PET-MAD-S 1.6 (machine-learned potential) gives InAlPAs (P3m1) (keeping the InGaPAs lattice) a lowest zone-centre optic mode frequency (negative when imaginary) of 64.70 1/cm.
r²SCAN+rVV10 predicts that rock-salt NaBr (Fm-3m) (-1.2% biaxial strain in the (001) plane) has a calculated lowest direct bandgap of 5.123 eV. In experiments on unstrained NaBr (NaCl structure, Fm-3m), the band gap is 7.5 eV.
PET-OMat-S+D3(BJ) (machine-learned potential) gives CaMg$_{2}$As$_{2}$ (P-3m1) (ε$_{biax}$ = +0.8% in the (0001) plane) a lowest zone-centre optic mode frequency (negative when imaginary) of 111.5 1/cm.
PET-OMat-S (machine-learned potential) gives Zn$_{4}$S$_{2}$SeTe (P1) (ordered P1 structure with 54% unlike-atom pairs) a ΔE$_{f}$ of -0.67 eV atom⁻¹.
MACE-MPA-0+D3(BJ) (machine-learned potential) predicts that NaNbS3 (R3c) (remark: doubtful: the cell is unstable against strain in DFT) has a C11 of 79.51 GPa, a C12 of 59.14 GPa, a C13 of 41.81 GPa, a C33 of 66.63 GPa and a C44 of -3.32 GPa.
SevenNet-0 (machine-learned potential) gives Li$_{4}$YTaO$_{6}$ (C2) (+2.4% [100] uniaxial strain) an average volume per atom of 10.7 Å3/atom.
DFT-PBEsol gives β′-AgZn (Pm-3m) a C44 of 66.63 GPa and a Poisson's ratio from the Hill-averaged bulk and shear moduli of 0.391. When it is measured, the C44 is 54.8 GPa (ultrasonic pulse-echo data of Matsuo 1980).
PET-OMat-S (machine-learned potential) predicts that rutile CoF$_{2}$ (ε$_{biax}$ = -2.4% in the (001) plane) has an average volume per atom of 11.8 Å3/atom. Experiment gives unstrained CoF2 (P42/mnm) a volume of 11.68 Å³/atom (diffraction).
rSCAN predicts that ZrSn$_{2}$S$_{4}$Se$_{2}$ (P3m1) has a calculated band gap of 0.80 eV.
DFT (r2SCAN) predicts that TiYAl$_{2}$O$_{6}$ (P4/mmm) (at 20 GPa) has an electronic density of states near the Fermi level (within about 0.2 eV) of 0.125 states/eV per atom, a DOS spin polarization near E$_{F}$ of 100 % and a largest on-site spin moment of 0.918 μ_B.
DFT-PBE gives delafossite CuInO$_{2}$ (under biaxial strain of +2% in the (0001) plane, other dimensions fixed) a calculated band gap of 0.17 eV.
optB86b-vdW gives PbSiAs$_{2}$ (R3m) an electronic density of states near the Fermi level (within about 0.2 eV) of 0.153 states/eV per atom and a mean Fermi velocity ⟨v$_{F}$⟩ of 3.733 10⁵ m/s.